formula	symmetry	case	method	remark	result	measured
Fe4ULiAs4	No. 65	-	DFT (PBEsol)	doubtful	b lattice parameter 9.746 Å	-
SbNS2F6	No. 12	pressurized to 2 GPa	HSE06+D3	doubtful: two programs disagree under rev-vdW-DF2	b lattice parameter 6.374 Å; minimum first-shell distance around N 1.471 Å; first-shell N bond distance (max.) 1.471 Å	SbNS2F6 (C2/m): a = 9.74, b = 6.644, c = 5.334 Å (single crystal, 183.2 K, single-crystal X-ray diffraction, on the paper's own axes)
C30H36Br2N2O4	P-1	-	HSE06+D3	-	b lattice parameter 8.269 Å; c 18.26 Å; crystallographic density D_x 1.556 g/cm³; mean nearest-neighbor separation 1.168 Å	a = 4.681, b = 8.334, c = 18.206 Å (153 K, X-ray diffraction, on the paper's own axes)
C17H22B10	No. 2	-	rVV10	-	b lattice parameter 11.65 Å; crystallographic density D_x 1.258 g/cm³; mean nearest-neighbor separation 1.171 Å; minimum first-shell distance around H 1.087 Å; first-shell H bond distance (max.) 1.191 Å	a = 6.971, b = 11.76, c = 12.98 Å (single crystal, 293 K, single-crystal X-ray diffraction, on the paper's own axes)